Computed values

crystal & symmetry & system & functional & result & experiment \\
\hline
Cd5Se4Te & I-4m2, No. 119 & on the lattice of Hg5Se4Te & DFT-PBEsol & calculated E_gap 0.32 eV & CdSe0.8Te0.2 (alloy, P63mc): band gap 1.56 eV (film, optical absorption) \\
ScCuOS & Pmm2, No. 25 & - & DFT-PBE & lowest zone-center optical phonon frequency (negative if imaginary) 88.21 cm^-1 & - \\